Computed values

[DFT (r2SCAN)] LiSeSbS (space group Pm), cell parameters taken from LiSeAsS (remark: without LO-TO splitting): top optical phonon = 355 cm⁻¹
[r²SCAN+rVV10] Sr3PbO4 (space group Amm2): energy of formation = -2.6 eV per atom
[DFT (r2SCAN)] normal spinel Al2MgO4, ε_[110] = +1.6%, uniaxial: calculated band gap = 6.1 eV
[rev-vdW-DF2] RbK2ScBr6 (space group R3): energy of formation = -2.1 eV per atom
[DFT-PBEsol] LaS2 (space group Immm): volume = 25 Å³ per atom [measured: LaS2 (Pnma): volume = 22.93 Å³/atom (diffraction)]
[PET-MAD-S 1.6 (machine-learned potential)] ordered Mg0.5Zn0.5Se (space group P-4m2), shear strain of +2.25% between the [100] and [001] directions: mean lattice thermal conductivity at 300 K = 16.59 W/(m K), lattice thermal conductivity across the c axis at 300 K = 17.61 W/(m K), lattice thermal conductivity along the c axis at 300 K = 14.55 W/(m K), mean lattice thermal conductivity at 300 K with a single isotope of each element = 17.81 W/(m K)
[PET-MAD-S 1.6 (machine-learned potential)] BeMg3H4F4 (space group C2) (remark: doubtful: the cell is unstable against strain in DFT): bulk modulus = 6 GPa
[DFT-PBEsol] Cu2TlCsCl4 (space group I222): hole mass (harmonic mean over directions) = 2.077 m_e, shear modulus (Hill average) = 2.85 GPa, Young's modulus (Hill average) = 7.81 GPa, Poisson's ratio (Hill average) = 0.369, longitudinal speed of sound in a polycrystal = 1.798 km/s, transverse speed of sound in a polycrystal = 0.819 km/s
[DFT-PBEsol] ZnCa2O3 (space group Cmc2_1): lowest optical phonon at the zone centre (negative if imaginary) = 122.7 cm⁻¹, mean electronic relative permittivity = 3.708, mean lattice thermal conductivity at 300 K = 10.58 W/(m K), mean lattice thermal conductivity at 300 K with a single isotope of each element = 10.76 W/(m K), long-wavelength refractive index (mean over directions) = 1.926
[r²SCAN+D3(BJ)-ATM] Ga4CdP4S (space group R3m): mean electronic relative permittivity = 8.624, long-wavelength refractive index (mean over directions) = 2.937
[DFT-PBEsol] Ag3Ru5 (space group Amm2): lowest optical phonon at the zone centre (negative if imaginary) = 61.50 cm⁻¹, electron-phonon coupling constant λ = 0.595, electrons' mean free path at 300 K = 1.939 nm
[DFT (LDA)] CuSnP2 (space group I-42d): volume = 20 Å³ per atom